DFT results

Formula, Symmetry, Case, Functional, Calculated electronic band gap [eV], expt.
Cu2ZnSnS4, I-4, -, r²SCAN, 0.51, -
Cd2Zn2STe3, "Pm, #6", on the lattice of Hg2Zn2STe3, PBE, 0.23, -
GaTaO4, P2/c, on the lattice of InTaO4, HSE06@PBE, 4.59, "unstrained GaTaO4 (P2/c): band gap 4.61 eV (powder, diffuse reflectance)"
cubic strontium titanate, -, -, PBEsol, 1.77, "band gap 3.25 eV (perovskite, indirect)"
Li2TaNbO6, R3, +1.5% uniaxial strain along [1-100], PBEsol, 3.41, -
coesite (silica), -, -3% biaxial strain in the (001) plane, AM05, 5.98, "unstrained SiO2 (amorphous, fused silica): band gap 9.0 eV (298 K)"
Pt6Si5, P21/m, -3% uniaxial strain along [010], LDA, 0.00, -
La2YAl3O9, "Cmmm, #65", +1.6% biaxial strain in the (001) plane, HSE06@PBE, 4.66, -
rubidium cadmium bromide (RbCdBr3), "P6_3mc, #186", -, PBE0, 4.49, -
Pb3Hg3S3TeSe2, "P31m, #157", -, PBEsol, 0.34, -
B1 cesium iodide, -, -3% biaxial strain in the (001) plane, GW (G0W0 from PBE), 5.98, unstrained CsI (Pm-3m): band gap 6.2 eV
ScGaSi2O7, "C2, #5", on the lattice of ScInSi2O7, PBE0, 6.16, -
Mg5ZnO6, "C2/m, #12", -3.6% uniaxial strain along [100], PBEsol, 3.56, -
Y2GeSiO7, Pm, +1% biaxial strain in the (001) plane, PBEsol, 4.05, -
RuW7, "Im-3m, #229", -, r²SCAN, 0.00, -
CdGeCl6, -, "two-dimensional crystal, on the lattice of CdSiCl6", LDA, 2.39, -
NbMo3N4, "P2/m, #10", -, WC, 0.00, -
cesium lead fluoride (CsPbF3), "I4/mcm, #140", -, HSE06@PBE, 4.18, -
TaNbO5, "Pm, #6", +3% biaxial strain in the (001) plane, HSE06@PBE, 3.32, -
BiGaS2Te, "Imm2, #44", -, r2SCAN0, 2.50, -
Al2PAs, "R3m, #160", at 2 GPa, GW (G0W0 from PBE), 2.05, -
ZnTe, F-43m, +1% biaxial strain in the (001) plane, HSE06@PBE, 1.82, "unstrained ZnTe (zinc blende, F-43m): band gap 2.25 eV"
rutile (titanium dioxide), -, +4.5% shear strain between [001] and [100], GW (G0W0 from PBE), 3.09, "unstrained TiO2 (rutile, P42/mnm): band gap 3.0 eV (bulk)"
Si2CGe, "I-42d, #122", +0.75% biaxial strain in the (100) plane, optB88-vdW, 0.59, -
Zn4TeSe3, "P-43m, #215", -, PBE, 0.97, -
FeB-type titanium monoboride, -, +1.6% biaxial strain in the (001) plane, AM05, 0.00, "unstrained TiB (Pnma): band gap 0 eV (a metal, no gap)"
Sn5MgO6, "Pm, #6", -, rSCAN, 0.77, -
Si4CSn3, "Pm, #6", +2% uniaxial strain along [010], LDA, 0.00, -
cristobalite-like germanium diselenide, "I-42d, #122", -, HSE06, 2.18, GeSe2 (amorphous): optical gap 2.2 eV (optical absorption)
Zr4Al3C6, "P6_3/mmc, #194", +3% uniaxial strain along [0001], LDA, 0.00, -
permingeatite (Cu3SbSe4), -, +1.5% shear strain between [110] and [001], PBE, 0.00, unstrained Cu3SbSe4 (I-42m): band gap 0.31 eV (298 K)
YIn2N3, P-3m1, -, HSE06, 1.73, -